First-principles data

B₃N₂P (#21), pressurized to 3 GPa / HSE06 / calculated band gap 2.39 eV
PbO (#44), biaxial ε∥ = +1.6%, (001) plane / PBEsol on HSE06 bands + spin-orbit coupling / electron mobility at 300 K (mean over directions) 56.84 cm²/(V s) / electron mobility at 300 K (in the strained plane, on average) 61.90 cm²/(V s) / electron mobility at 300 K (normal to the strained plane) 46.72 cm²/(V s); vs observed: unstrained PbO (P4/nmm): electron mobility = 100 cm²/(V s) (300 K, Hall mobility, Hall effect)
AgSbSn (Pmc21) / HSE06 / calculated band gap 0.00 eV
InCe₃N (#221) / PBEsol / density 8.023 g/cm³ / mean distance to the nearest neighbour 2.623 Å / lattice constant a 4.844 Å / mean distance from the In site to its 12 nearest neighbours 3.425 Å; vs observed: a = 5.049 Å (X-ray powder diffraction)